DFT results

- L10 FeNi in P4/mmm: RPBE mean density of states in a window of roughly ±0.4 eV centred on EF 0.735 states/eV per atom, spin polarization ratio near the Fermi energy -42.47 %, largest single-site spin moment (m_max) 2.658 μ_B; vs experimental value: FeNi (alloy, Fm-3m): ordered moment 2.6 μB (for Fe, neutron diffuse scattering)
- orthorhombic Nb2VTaN4 in Pmm2, 2 + 2 superlattice: AM05 mean density of states in a window of roughly ±0.4 eV centred on EF 0.144 states/eV per atom
- rhombohedral BiAuPCl in R3m: rSCAN mean density of states in a window of roughly ±0.4 eV centred on EF 0.478 states/eV per atom
- orthorhombic CaSb2 in Cmcm: PBE mean density of states in a window of roughly ±0.4 eV centred on EF 0.313 states/eV per atom
- rhombohedral VNbTaC2 in R3m: MS2 mean density of states in a window of roughly ±0.4 eV centred on EF 0.398 states/eV per atom
- Zr4C2SeS in P-3m1, 2 + 2 superlattice: LDA (VWN) (remark: doubtful: differences from other cells or methods may come from unequal k-meshes, smearings or other settings) mean density of states in a window of roughly ±0.4 eV centred on EF 0.232 states/eV per atom
- HfTiGe2Si2 in F222, 1 + 1 superlattice: WC mean density of states in a window of roughly ±0.4 eV centred on EF 0.356 states/eV per atom
- tetragonal BiLi4Ag2Sb in P4/mmm, 1 + 1 superlattice: LDA (remark: doubtful: the cells may differ in a second way, such as a distortion that only some of them made, so their differences needn't come from the stated change) mean density of states in a window of roughly ±0.4 eV centred on EF 0.173 states/eV per atom
- monoclinic Nb2VTaC2N2 in Pm, 2 + 2 superlattice: LAK mean density of states in a window of roughly ±0.4 eV centred on EF 0.557 states/eV per atom
- hexagonal TaMoSe4 in P-6m2: PBE+D3(BJ) mean density of states in a window of roughly ±0.4 eV centred on EF 0.361 states/eV per atom
- tetragonal ZnPtY in I4mm: PBEsol mean density of states in a window of roughly ±0.4 eV centred on EF 0.405 states/eV per atom
- HfTiC2 in P-6m2: PW91 mean density of states in a window of roughly ±0.4 eV centred on EF 0.147 states/eV per atom